Simulation summary

trigonal Si2CGe [#156] (P = 6 GPa) was studied in PBEsol, where its lattice constant a equals 3.322 Å, its lattice constant c equals 5.924 Å, its density equals 4.129 g/cm³, its mean distance to the nearest neighbour equals 2.003 Å, its shortest distance from Ge to its first shell of neighbours equals 2.260 Å and its longest distance from Ge to its first shell of neighbours equals 2.340 Å.
Within LDA, CsCl-type nickel monoaluminide (P = 2.5 GPa) is found to have a volume of 11.2 Å³/atom. In experiments on NiAl (Pm-3m) at ambient pressure, the volume is 11.96 Å³/atom (diffraction).
Within PBE, hexagonal Zr5Ge3 (zirconium germanide) [#193] (+3% strain applied along the [0001] axis) is found to have a density of states within about 0.4 eV of the Fermi level of 0.567 states/eV per atom and a uniaxial stress, positive in tension of 5.893 GPa.
Within optB88-vdW, 2H-WSSe [P63mc] is found to have a theoretical smallest direct gap of 1.626 eV. In the lab, WSSe (alloy, P63/mmc) shows an optical gap of 1.77 eV (1 layer, micro-photoluminescence peak).
hexagonal InTaC2 (indium tantalum carbide) [#186] was studied in PBEsol, where its density equals 8.810 g/cm³, its mean distance to the nearest neighbour equals 2.053 Å, its lattice constant a equals 3.561 Å, its lattice constant c equals 10.98 Å and its mean distance from the Ta site to its 4 nearest neighbours equals 2.075 Å.
Within HSE06, YSc2GaN4 [I4/mmm] (on the lattice of YSc2InN4) is found to have a theoretical smallest direct gap of 1.646 eV.
tetragonal hafnium germanate (HfGeO4) [#115] was studied in PBE, where its theoretical smallest direct gap equals 1.214 eV.
MgSnZn2O4 [C2/m] was studied in PBE, where its volume equals 12.3 Å³/atom.
monoclinic Sn6As3I2Cl [#12] (P = 1.5 GPa) was studied in PBE, where its longest distance from As to its first shell of neighbours equals 2.941 Å and its change in volume equals -3.752 %.
hexagonal cobalt disilicide (CoSi2) [#191] was studied in LDA, where its density of states within about 0.2 eV of the Fermi level equals 0.992 states/eV per atom, its mean Fermi velocity equals 3.614 10⁵ m/s and its largest spin moment on one atom equals 0.004 μB.
Within PET-OMat-S (machine-learned potential), orthorhombic Fe-Pt-Pd-Ni compound Fe2PtPd2Ni3 [#25] is found to have a shear modulus (Hill average) of 79.71 GPa and a Young's modulus (Hill average) of 196.0 GPa.
Within PBEsol, MnZnO3 [R32] (+3% biaxial strain in the (0001) plane) is found to have a largest spin moment on one atom of 2.275 μB and a mean in-plane stress, positive in tension of 9.968 GPa.
Within PBE, monoclinic ScInO3 (scandium indium oxide) [#8] is found to have a lattice constant a of 12.13 Å, a lattice constant b of 3.253 Å, a lattice constant c of 6.894 Å, a density of 5.298 g/cm³, a mean distance to the nearest neighbour of 2.080 Å and a β of the conventional cell of 106.7 °.
tetragonal Pd-Fe-Pt-Ni compound PdFePtNi9 [#99] was studied in MACE-MPA-0 (machine-learned potential), where its lowest optical phonon at the zone centre (negative if imaginary) equals 89.29 cm⁻¹.
monoclinic Sn2Ge3SiN8 [#12] (+0.8% strain applied along the [100] axis) was studied in PBEsol, where its volume equals 10.8 Å³/atom.
orthorhombic MgCuPCl [#25] (P = 1.5 GPa) was studied in PBE, where its lattice constant a equals 3.431 Å, its lattice constant b equals 4.202 Å, its lattice constant c equals 6.037 Å, its density equals 2.943 g/cm³, its mean distance to the nearest neighbour equals 2.323 Å and its shortest distance from Mg to its first shell of neighbours equals 2.436 Å.
Within PBEsol, tetragonal Pb3SeTe2 [#139] is found to have a theoretical band gap of 0.31 eV.
Within GFN1-xTB (tight binding), trigonal W2Zr2S5Se3 [#156] (remark: doubtful: it relaxed to a cell whose proportions differ from the given one's by over 8%) is found to have a volume of 19.6 Å³/atom.
Within MACE-MPA-0 (machine-learned potential), tetragonal Ni-Mn-Ga compound Ni2MnGa [#139] (-1.5% strain applied along the [100] axis) is found to have a volume of 12.1 Å³/atom.
Within rVV10, trigonal ZrSnS4 (zirconium tin sulfide) [#164] is found to have a lowest optical phonon at the zone centre (negative if imaginary) of 28.03 cm⁻¹.
orthorhombic barium cuprate (BaCuO2) [#65] was studied in r2SCAN+rVV10 (remark: doubtful: it includes the strain energy of another functional's geometry), where its formation energy equals -1.84 eV/atom.
Within r²SCAN, an ultrathin sheet of PdNb2Te6 (palladium niobium telluride) (in-plane εxx = εyy = -1.5%) is found to have a work function of 4.77 eV.
tetragonal Sc2InN3 (scandium indium nitride) [#123] was studied in MACE-MPA-0 (machine-learned potential) (remark: without LO-TO splitting), where its highest zone-center phonon equals 581 cm-1.
Within PBEsol, trigonal GaY2N3 (gallium yttrium nitride) [#156] (remark: doubtful) is found to have a static dielectric constant of 14.8.